First-principles data

Within PBE, TlAlH4 (space group P4/mmm, No. 123) (remark: without LO-TO splitting) is found to have a highest phonon wavenumber at q = 0 (without LO–TO splitting) of 1658 cm⁻¹. ordered Ba0.5Ca0.5SnO3 (space group P4/mmm, No. 123) was studied in rigid-ion Morse (force field) (remark: without LO-TO splitting), where its highest phonon wavenumber at q = 0 (without LO–TO splitting) equals 800 cm⁻¹. WAg (space group Cmmm) was studied in PET-OMat-S (machine-learned potential) (remark: without LO-TO splitting), where its highest phonon wavenumber at q = 0 (without LO–TO splitting) equals 169 cm⁻¹. Within MACE-MPA-0 (machine-learned potential), KCa4AsO3 (space group P-6m2, No. 187) (remark: without LO-TO splitting) is found to have a highest phonon wavenumber at q = 0 (without LO–TO splitting) of 470 cm⁻¹. ordered Li3OCl0.5Br0.5 (space group P4/mmm, No. 123) (+3.6% uniaxial strain along [001]) was studied in MACE-MPA-0 (machine-learned potential) (remark: without LO-TO splitting), where its highest phonon wavenumber at q = 0 (without LO–TO splitting) equals 525 cm⁻¹. Within LDA, Sc2SeTe2 (space group R-3m, No. 166) (remark: without LO-TO splitting) is found to have a highest phonon wavenumber at q = 0 (without LO–TO splitting) of 250 cm⁻¹. Within PBE, ordered Ba0.5Ca0.5NbO3 (space group P4/mmm, No. 123) (remark: without LO-TO splitting) is found to have a highest phonon wavenumber at q = 0 (without LO–TO splitting) of 656 cm⁻¹. Within EAM (force field), Co3Ni4Cu (space group P3m1, No. 156) (remark: without LO-TO splitting) is found to have a highest phonon wavenumber at q = 0 (without LO–TO splitting) of 310 cm⁻¹. Within r2SCAN, Ruddlesden-Popper Sr2TiO4 (-1.5% biaxial strain in the (100) plane) (remark: without LO-TO splitting) is found to have a highest phonon wavenumber at q = 0 (without LO–TO splitting) of 592 cm⁻¹. In experiments on unstrained Sr2TiO4 (I4/mmm), the highest zone-centre phonon is 578 cm⁻¹ (powder, Raman). Within PBE+D3(BJ), LiAu2SbI6 (space group P4/m, No. 83) (remark: without LO-TO splitting) is found to have a highest phonon wavenumber at q = 0 (without LO–TO splitting) of 295 cm⁻¹. rock-salt ZrC (space group Fm-3m) was studied in LDA (remark: without LO-TO splitting), where its highest phonon wavenumber at q = 0 (without LO–TO splitting) equals 449 cm⁻¹. Experiment gives it a zone-centre TO phonon of 13 THz (zone-centre optical mode, TO and LO not distinguished). 2H-MoTe2 (space group P6_3/mmc, No. 194) (+4.5% biaxial strain in the (0001) plane) was studied in LDA (remark: without LO-TO splitting), where its highest phonon wavenumber at q = 0 (without LO–TO splitting) equals 286 cm⁻¹. When unstrained MoTe2 (P63/mmc) is measured, the highest zone-centre phonon is 290 cm⁻¹ (micro-Raman). Within Stillinger-Weber (force field), ordered Hg0.5Cd0.5S0.5Te0.5 (space group R3m, No. 160) (remark: without LO-TO splitting) is found to have a highest phonon wavenumber at q = 0 (without LO–TO splitting) of 347 cm⁻¹. ordered LaGa0.5In0.5O3 (space group R-3, No. 148) was studied in MACE-MPA-0 (machine-learned potential) (remark: without LO-TO splitting), where its highest phonon wavenumber at q = 0 (without LO–TO splitting) equals 629 cm⁻¹. Within SevenNet-0 (machine-learned potential), YAl4BN6 (space group P3m1) (remark: without LO-TO splitting) is found to have a highest phonon wavenumber at q = 0 (without LO–TO splitting) of 1153 cm⁻¹. Within r2SCAN, TaN (space group P6_3/mmc, No. 194) (remark: without LO-TO splitting) is found to have a highest phonon wavenumber at q = 0 (without LO–TO splitting) of 680 cm⁻¹. Within EAM (force field), NiAgPt2 (space group P4/mmm, No. 123) (remark: without LO-TO splitting) is found to have a highest phonon wavenumber at q = 0 (without LO–TO splitting) of 219 cm⁻¹. Within MACE-MPA-0 (machine-learned potential), GeZrO4 (space group P-4m2, No. 115) (remark: without LO-TO splitting) is found to have a highest phonon wavenumber at q = 0 (without LO–TO splitting) of 670 cm⁻¹. In the lab, GeZrO4 (I41/a) shows a highest zone-centre phonon of 802 cm⁻¹ (powder, Raman spectroscopy). ordered Hf0.25Zr0.75Si0.5Ge0.5 (space group Pm, No. 6) was studied in PET-MAD-S 1.6 (machine-learned potential) (remark: without LO-TO splitting), where its highest phonon wavenumber at q = 0 (without LO–TO splitting) equals 335 cm⁻¹. Within SevenNet-0 (machine-learned potential), La3NbO7 (space group Cmmm, No. 65) (remark: without LO-TO splitting) is found to have a highest phonon wavenumber at q = 0 (without LO–TO splitting) of 637 cm⁻¹. Within PBE+D3(BJ), TiMoS4 (space group P-6m2, No. 187) (remark: without LO-TO splitting) is found to have a highest phonon wavenumber at q = 0 (without LO–TO splitting) of 446 cm⁻¹. Within SevenNet-l3i5 (machine-learned potential), VCoSi4 (space group R-3m, No. 166) (remark: without LO-TO splitting) is found to have a highest phonon wavenumber at q = 0 (without LO–TO splitting) of 446 cm⁻¹. Within PET-OMat-S (machine-learned potential), VFeP (space group F-43m, No. 216) (remark: without LO-TO splitting) is found to have a highest phonon wavenumber at q = 0 (without LO–TO splitting) of 365 cm⁻¹. RbN2 (space group I4/mmm, No. 139) (+0.75% biaxial strain in the (100) plane) was studied in PBEsol (remark: without LO-TO splitting), where its highest phonon wavenumber at q = 0 (without LO–TO splitting) equals 1961 cm⁻¹.